First-principles data

CaCu3O4 [Pm-3n]
functional: r2SCAN+U
cell volume per atom: 11 A^3/atom

WNF [P6_3cm, #185]
functional: DFT (r2SCAN)
cell volume per atom: 12 A^3/atom

platinum vanadium oxide Pt2VO7 [Cc, #9], spin polarisation off
functional: r2SCAN+rVV10
cell volume per atom: 10 A^3/atom

In4As2Se3 [C2, #5]
functional: r2SCAN+rVV10
cell volume per atom: 28 A^3/atom

TiZnSn6 [Aea2]
functional: DFT (r2SCAN)
cell volume per atom: 25 A^3/atom

Pt3AgO [P-3]
functional: DFT (r2SCAN)
cell volume per atom: 15 A^3/atom

AgSbTe [P2/c, #13]
functional: r2SCAN+rVV10
cell volume per atom: 31 A^3/atom

cerium manganese indium chloride CeMnInCl6 [P4_2nm, #102]
functional: r2SCAN+U
cell volume per atom: 31 A^3/atom

TiCrB3 [Cmcm], no spin
functional: DFT (r2SCAN)
cell volume per atom: 8 A^3/atom

lanthanum yttrium gallium oxide LaYGa2O6 [C2/c, #15]
functional: DFT (r2SCAN)
cell volume per atom: 13 A^3/atom

HfIrSiTe6 [P3m1, #156], spin polarisation off
functional: r2SCAN+rVV10
cell volume per atom: 27 A^3/atom

SiSeF8 [P-3, #147]
functional: r2SCAN+rVV10
cell volume per atom: 14 A^3/atom

PbCd3O2(OH)4F2 [P2/m]
functional: r2SCAN+rVV10
cell volume per atom: 11 A^3/atom

strontium niobium molybdenum oxide Sr2NbMoO6 [P4/mcc, #124]
functional: DFT (r2SCAN)
cell volume per atom: 13 A^3/atom

Ga2SiO3 [P6_3/mmc, #194], spin polarisation off
functional: DFT (r2SCAN)
cell volume per atom: 17 A^3/atom

zirconium iron cobalt nitride Zr3FeCo2N [Fd-3m, #227]
functional: DFT (r2SCAN)
cell volume per atom: 15 A^3/atom

barium lanthanum copper oxide BaLaCu2O4 [Cmmm, #65]
functional: hybrid DFT (HSE06)
cell volume per atom: 16 A^3/atom

CaScCF [P4/nmm, #129]
functional: DFT (r2SCAN)
cell volume per atom: 14 A^3/atom

anatase-type ZrO2 [I4_1/amd, #141]
functional: r2SCAN+U
cell volume per atom: 14 A^3/atom
experiment: ZrO2 (P21/c): volume 11.74 Å³/atom (diffraction)

zirconium vanadium telluride ZrVTe4 [P2/m, #10]
functional: r2SCAN+rVV10
cell volume per atom: 29 A^3/atom

BaNi2SiO6 [P2_1/m, #11]
functional: r2SCAN+U
cell volume per atom: 13 A^3/atom

Sn3Si3Bi [P3, #143]
functional: DFT (r2SCAN)
cell volume per atom: 30 A^3/atom

Cu3Si3B2 [P1], no spin
functional: DFT (r2SCAN)
cell volume per atom: 13 A^3/atom

intermetallic CuBi3 [P-3, #147]
functional: r2SCAN+rVV10
cell volume per atom: 29 A^3/atom

Te2S3 [P1]
functional: r2SCAN+rVV10
cell volume per atom: 30 A^3/atom

scandium gallium nitride Sc6Ga2N [Fm-3m, #225]
functional: DFT (r2SCAN)
cell volume per atom: 19 A^3/atom

strontium chromium oxide SrCr2O4 [Pnma, #62]
functional: r2SCAN+U
cell volume per atom: 11 A^3/atom
experiment: SrCr2O4 (Pmmn): volume 12.51 Å³/atom (diffraction)

chromium vanadium oxide Cr2VO5 [P-1, #2]
functional: r2SCAN+U
cell volume per atom: 10 A^3/atom

InAsSe3 [Fdd2, #43]
functional: r2SCAN+rVV10
cell volume per atom: 26 A^3/atom

molybdenum technetium carbide Mo3TcC2 [P2_1, #4]
functional: DFT (r2SCAN)
cell volume per atom: 12 A^3/atom

copper aluminum oxide CuAl3O5 [Cm, #8]
functional: DFT (r2SCAN)
cell volume per atom: 10 A^3/atom

ruthenium iridium selenide RuIrSe4 [Pmn2_1, #31]
functional: r2SCAN+rVV10
cell volume per atom: 19 A^3/atom